DFT results

We ran HSE06 hybrid DFT on a neutral H interstitial (H_i) in Cs3MnH5 (I4/mcm, No. 140) (calculated in a cell of 36 atoms) and found that its calculated widest band gap in the vicinity of the Fermi level is 2.929 eV, its calculated highest occupied to lowest unoccupied eigenvalue gap is 2.929 eV, its net magnetic moment of the simulation cell (spin only) is 19 Bohr magnetons and its maximum local spin moment is 3.789 Bohr magnetons.
When the (10-11) surface of Sn4SbP2 (R-3m) (3.5 Å film) is calculated with HSE06 hybrid DFT, the work function is 4.3 eV.
When Ni3Cu (100) (Imm2, No. 44) (film thickness 6.1 Å) is calculated with r2SCAN meta-GGA, the calculated bandgap energy is 0.0 eV.
When a neutral interstitial H atom (H_i) in Cu6ZnGa (P-6m2, No. 187) (24 atoms per supercell, pure elements as reference) is calculated with r2SCAN meta-GGA, the formation energy E_f is 0.9 eV.
When CrF5 (C2/c) is calculated with HLE17, the maximum local spin moment is 1.191 Bohr magnetons.
When the (110) surface of CoPtNi2 (P4mm) (7.4 Å film) is calculated with HSE06 hybrid DFT, the D(E) averaged from about 0.2 eV below to about 0.2 eV above E_F is 0.255 states/eV per atom, the DOS spin polarization near E_F is -9.13 % and the maximum local spin moment is 2.241 Bohr magnetons.
We ran HSE12s on the (001) surface of ScAgSe2 (P212121) (13.1 Å film) and found that its calculated direct band gap is 1.958 eV.
We ran PET-MAD-S 1.6+D3(BJ) (machine-learned potential) on Ba2Ag2AsSb (11-20) (P-6m2, No. 187) (film thickness 9.4 Å) and found that its surface energy σ is 0.9 J m⁻².
We ran MACE-MPA-0 (machine-learned potential) on a neutral interstitial B atom (B_i) in NbCrN (P4/nmm, No. 129) (24 atoms per supercell, pure elements as reference) and found that its formation energy E_f is 0.9 eV.
We ran DFT-LDA on IrGaO4 (I4_1md, No. 109) (remark: doubtful: it includes the strain energy of another functional's geometry) and found that its ΔH_f is -1.6 eV/atom.
When Ag2CrGaF8 (010) (Cmmm, No. 65) (film thickness 3.8 Å) is calculated with r2SCAN meta-GGA, the conduction band minimum below the vacuum level is 4.3 eV.
When Y2ZnSb4 (P-4m2, No. 115) is calculated with HSE06 hybrid DFT, the D(E) averaged from about 0.4 eV below to about 0.4 eV above E_F is 0.240 states/eV per atom.
When molybdenum oxytrichloride (P2_1/c, No. 14) is calculated with r²SCAN+rVV10, the lattice constant a is 5.650 Å, the cell length b is 13.39 Å and the lattice parameter c is 6.021 Å.
We ran PET-OMat-S (machine-learned potential) on Co12Cu3Pd (P-6m2, No. 187) and found that its second-order elastic constant C44 is 58.44 GPa, its maximum zone-centre phonon frequency ω_max of the modelled cell is 296.9 1/cm, its Co3Cu–Co3Pd mixing energy (P-6m2 endmembers as reference) is -11.47 meV atom⁻¹, its Poisson's ratio (Hill) is 0.312, its polycrystalline longitudinal elastic wave velocity v_l is 5.456 km/s and its polycrystalline shear wave velocity is 2.853 km/s.
We ran MEAM (force field) on Fe5Al6 (001) (Immm, No. 71) (film thickness 5.9 Å) and found that its surface energy σ is 1.6 J m⁻².
When Co8MnAl3Ga4 (Pm-3m, No. 221) is calculated with DFT (PBEsol), the D(E) averaged from about 0.4 eV below to about 0.4 eV above E_F is 0.559 states/eV per atom, the DOS spin polarization near E_F is 33.85 %, the G_H is 92.32 GPa, the modulus of elasticity (Hill average) is 240.1 GPa, the maximum zone-centre phonon frequency ω_max of the modelled cell is 358.1 1/cm and the maximum local spin moment is 2.983 Bohr magnetons.
When the (010) surface of Pu (Fddd) (6.9 Å film) is calculated with DFT (PBEsol), the surface energy σ is 2.4 J m⁻².
When Cs2Ba2AsSb (P4mm, No. 99) is calculated with GW (G0W0 from HSE06), the calculated bandgap energy is 1.6 eV.
When K4Si2AsP3 (Cm, No. 8) is calculated with r2SCAN meta-GGA, the ρ is 2.275 g/cc, the average distance from each atom to its closest neighbor is 2.706 Å, the lattice constant a is 14.71 Å, the cell length b is 6.156 Å, the lattice parameter c is 6.906 Å and the lattice angle β of the conventional cell is 117.3 deg.
We ran HSE06 hybrid DFT on a neutral O vacancy (next to 1 Al, 1 Cu and 2 Ga) in Cu2GaAlO4 (Pmma) (32-atom cell) and found that its calculated widest band gap in the vicinity of the Fermi level is 2.821 eV and its calculated highest occupied to lowest unoccupied eigenvalue gap is 2.821 eV. In experiments on undoped CuAl0.5Ga0.5O2 (alloy, R-3m), the band gap is 2.84 eV (optical absorption).
When ScCo4Sn2Ge4 (I-42m, No. 121) is calculated with DFT (PBEsol), the atomic volume is 16 Å³/atom.
When Ge substituting for Sb (Ge_Sb) in a sheet of ScSbSe3 (1 out of 4) is calculated with r2SCAN meta-GGA (remark: doubtful), the work function is 5.9 eV.
We ran PET-OMat-S (machine-learned potential) on Mn4FePtNi4 (110) (P4mm, No. 99) (film thickness 6.1 Å) and found that its surface energy σ is 1.9 J m⁻².
We ran DFT (PBEsol) on InGaP2 (110) (Pmc2_1, No. 26) (film thickness 10.3 Å) and found that its conduction band minimum below the vacuum level is 3.9 eV.